* ordered Hg0.5Cd0.5Se (space group C2/c): r2SCAN+rVV10 O2 uptake by weight in the first reaction step 10.2 %
* Cu3PSeS3 (space group Pmn21): an optimally tuned hybrid with spin-orbit coupling computed bandgap energy 1.97 eV [experiment: band gap 2.06 eV (photoelectrochemical analysis)]
* AlAg4Tm (space group P63mc): r2SCAN density 9.40 g/cm3, density of states at the Fermi level 0.178 per eV per atom
* ordered GeSe0.5S1.5 (space group Pc): HSE06 computed min. direct gap 3.35 eV